TiIn2AlO6 [R3] by LAK => density of states within about 0.2 eV of the Fermi energy 0.446 states/eV per atom, DOS spin polarization near EF 95.47 %, maximum site-projected spin moment 0.818 Bohr magnetons
tetragonal LaPtAs [#109] by r2SCAN => formation energy -1.45 eV/atom
trigonal NiAu₂In₂ [#164] by PET-OMat-S (machine-learned potential) (remark: without LO-TO splitting) => highest Γ-point phonon frequency 148 cm⁻¹
tetragonal VZrS₄ [#82] by r2SCAN => atomic volume 27.0 Å^3/atom
hexagonal Mg₄Nb₂S₉ [#176] by HSE06 => formation energy -1.19 eV/atom
tetragonal BaTa₄S₆ [#123] by HSEsol => density of states within about 0.4 eV of the Fermi energy 0.194 states/eV per atom
tetragonal LiYO₂ [#129] by PET-OMat-S (machine-learned potential) => atomic volume 12.6 Å^3/atom; vs lab value: LiYO2 (P21/c): volume = 12.87 Å³/atom (diffraction)
tetragonal Fe₃Pt₄Si [#139] by PBEsol => net magnetic moment μ 1.19 μB/atom
tetragonal LaTi₂BiO₆ [#107] by PBEsol => atomic volume 15.4 Å^3/atom
orthorhombic Zn₅CdGeO₈ [#71] by PBEsol => atomic volume 10.8 Å^3/atom
hexagonal CaLiBi [#194] by SevenNet-0 (machine-learned potential) => shear modulus (VRH average) 10.43 GPa, Young's modulus E in the Hill approximation 27.26 GPa, c11 48.90 GPa, c12 22.88 GPa, c13 18.98 GPa, c33 20.61 GPa
monoclinic K₂AgMnBr₆ [#12], (010)-layered antiferromagnetic order by HSE06 => net magnetic moment μ 0.00 μB/atom